Simulation summary

Crystal & Space group & Functional & Remark & V/N [Å^3/atom] & experimental value \\
\hline
copper aluminium ditelluride (CuAlTe2) & I-42d, #122 & vdW-DF2 & - & 31 & - \\
double perovskite barium nickel tungstate & - & rev-vdW-DF2 & - & 13 & volume = 13.11 Å³/atom (diffraction) \\
double perovskite Ca2InNbO6 & - & revPBE+D3 & - & 13 & volume = 12.52 Å³/atom (diffraction) \\
NbBr5 & P-1 & revTPSS & it relaxed far from the starting structure & 51 & volume = 30.28 Å³/atom (215 K, diffraction) \\
FeAl & Pm-3m & r²SCAN-L & - & 12 & volume = 12.32 Å³/atom (diffraction) \\
PbCuAsS3 & Pmn21 & PBEsol & - & 22 & volume = 22.49 Å³/atom (diffraction) \\
thallium gallium ditelluride (TlGaTe2) & I4/mcm, #140 & vdW-DF2 & - & 36 & volume = 30.48 Å³/atom (diffraction) \\
calcium magnesium silicide (CaMgSi) & Pnma, #62 & r²SCAN+rVV10 & - & 23 & volume = 22.68 Å³/atom (100 K, diffraction) \\
HfB2O5 & P21/c & revPBE & - & 9 & - \\
olivine lithium nickel phosphate & - & r²SCAN+rVV10 & - & 10 & volume = 9.81 Å³/atom (diffraction) \\
zirconium tin carbide MAX phase & P63/mmc, #194 & PBE & - & 18 & - \\
V5Si3 & I4/mcm & vdW-DF-cx & - & 13 & volume = 13.21 Å³/atom (diffraction) \\
6H-B Ba3NiSb2O9 & - & HSEsol & - & 13 & volume = 14.15 Å³/atom (diffraction) \\
CsCl-type caesium bromide & Pm-3m, #221 & PBEsol & - & 38 & - \\
AgAlTe2 & I-42d & HSE06 & - & 31 & volume = 29.31 Å³/atom (diffraction) \\
C15 HfCo2 & Fd-3m & OFR2 & - & 13 & volume = 13.68 Å³/atom (diffraction) \\
rutile tin(IV) oxide & - & revPBE & - & 13 & volume = 11.92 Å³/atom (diffraction) \\
RbSc(SeO3)2 & P63mc & rev-vdW-DF2 & - & 17 & volume = 16.57 Å³/atom (298 K, diffraction) \\
CsTmZnTe3 & Cmcm, #63 & revPBE+D3 & - & 34 & volume = 34.86 Å³/atom (153 K, diffraction) \\
BiCdO2Cl & P21/m, #11 & SCAN & - & 19 & volume = 18.65 Å³/atom (293 K, diffraction) \\
A15 V3Ir & - & HSE06+D3 & - & 13 & volume = 13.70 Å³/atom (diffraction) \\
tetraindium tritelluride (In4Te3) & Pnnm, #58 & LDA & - & 30 & volume = 31.62 Å³/atom (diffraction) \\
LuAg2 & I4/mmm & PBEsol & - & 20 & - \\
uranium(III) nitride (UN) & Fm-3m, #225 & PBEsol & - & 14 & volume = 14.62 Å³/atom (diffraction) \\